Computed values

1. GaBP2 [P-6m2]: r2SCAN+rVV10 volume per atom 20.5 Å³/atom
2. SbAsSe2Te, two-dimensional crystal: GGA-PBEsol computed Eg^dir 0.801 eV
3. GaVCGe [P3m1], at a pressure of 4.5 GPa: revPBE (remark: doubtful) magnetic moment 0.05 μB per atom
4. Na2FeCr3O8 [C2/m]: r2SCAN meta-GGA computed k-mesh bandgap (can be wider than the actual bandgap, values under 0.1 eV given as 0) 0.00 eV
5. Co3NiSi8 [C2/m], biaxially strained by +1.6% in the (100) plane: GFN1-xTB (tight binding) volume per atom 14.1 Å³/atom
6. Cs2Pb2Cl3Br3 [Pmmm], under uniaxial strain of +2.4% in the [010] direction: GGA-PBE electron band mass 0.22 mₑ
7. W2S3Se [P3m1]: DFT-LDA ΔHf -1.02 eV/atom
8. SnPtS2Se2 [P-3m1]: HSE06@PBE computed VBM–CBM gap 0.77 eV
9. Ta2TiSi6 [C222]: GGA-PBE volume per atom 14.5 Å³/atom
10. In2MnO5 [Cmc2_1]: r2SCAN meta-GGA magnetic moment 0.38 μB per atom
11. cadmium monoxide (CdO) [P4/nmm], lattice parameters set to SnO values: rVV10 average nearest-neighbor distance 2.197 angstrom, mean bond length between the Cd site and its 4 nearest neighbours 2.197 angstrom
12. calcite-type vanadium(III) borate, ferromagnetic (0001) sheets with alternating magnetization: r2SCAN meta-GGA magnetic moment 0.00 μB per atom; vs experiment: VBO3 (R-3c): saturation moment per atom 0.362 μB (single crystal, static magnetisation)
13. orthorhombic perovskite barium metatitanate, at a pressure of 4 GPa: PET-MAD-S 1.6 (machine-learned potential) ΔH relative to Pm-3m -3.48 meV per atom
14. HfZrO4 [P21], -0.8% biaxial strain in the (100) plane: revPBE computed VBM–CBM gap 3.69 eV
15. W2MoS6 [P3m1], biaxially strained by +3% in the (0001) plane: PET-MAD-S 1.6+D3(BJ) (machine-learned potential) volume per atom 18.8 Å³/atom
16. Hf3WSi2 [C2], lattice parameters set to Ta3WSi2 values: optB88-vdW N(E) within ~0.4 eV of EF 0.506 states/eV per atom
17. SnGe2O6 [P1], P1 chemical order, 67% hetero-pairs: rigid-ion Morse (force field) volume per atom 18.2 Å³/atom
18. Cd5HgTe6 [P3m1]: PET-OMat-S (machine-learned potential) lowest q = 0 optical phonon frequency ν_opt (minus sign if imaginary) 16.60 cm⁻¹
19. TaCd3 [Pm-3m]: GGA-PBE volume per atom 19.7 Å³/atom
20. bcc elemental antimony: SCAN N(E) within ~0.2 eV of EF 0.581 states/eV per atom, Fermi-surface average of vF 14.95 10⁵ m/s
21. Pb2SeSO6 [Pm]: SevenNet-l3i5 (machine-learned potential) ΔHf -1.17 eV/atom
22. caesium peroxide (CsO) [Immm], biaxially strained by +1% in the (100) plane: vdW-DF-C09 volume per atom 24.3 Å³/atom; vs experiment: unstrained CsO (Immm): volume 26.11 Å³/atom (diffraction)
23. gallium monosulfide (GaS) [R-3m], biaxially strained by +1.2% in the (0001) plane: GGA-PBE computed VBM–CBM gap 1.13 eV; vs experiment: GaS (3-layer polytype, R-3m): band gap 2.55 eV (film, room-temperature photoluminescence)
24. tantalum(II) oxide (TaO) [Pm-3m]: r2SCAN meta-GGA N(E) within ~0.2 eV of EF 0.262 states/eV per atom, Voigt–Reuss–Hill shear modulus 178.9 GPa, VRH-averaged elastic modulus E 443.3 GPa, elastic constant C11 605.8 GPa, elastic constant C12 121.4 GPa, elastic constant C44 145.8 GPa
25. VZrGe2 [Cmmm], at a pressure of 5 GPa: GGA-PBE N(E) within ~0.2 eV of EF 0.654 states/eV per atom, Fermi-surface average of vF 3.251 10⁵ m/s
26. CdI2, sheet, +3% biaxial strain in its plane: r2SCAN meta-GGA E_vac − E_VBM 6.88 eV
27. Ag3Zn3Pb2 [Pmm2], on the lattice of Ag3Zn3Sn2: r2SCAN meta-GGA N(E) within ~0.2 eV of EF 0.281 states/eV per atom
28. spinel magnesium gallium oxide: HSE06@PBE computed Eg^dir 4.699 eV
29. Sb2Se2Te, two-dimensional crystal, under an in-plane biaxial strain of +3%: DFT-LDA E_vac − E_VBM 5.76 eV
30. MnP-type palladium monogermanide: GGA-PBE (remark: doubtful: the k-mesh, or the interpolation on it, may be too coarse) N(E) within ~0.2 eV of EF 0.258 states/eV per atom
31. Mg2ZnHgSTe3 [Pmm2], biaxially strained by +0.5% in the (001) plane: HSE06@PBE computed Eg^dir 1.417 eV
32. CdMgPt4 [P-6]: SevenNet-0 (machine-learned potential) volume per atom 16.5 Å³/atom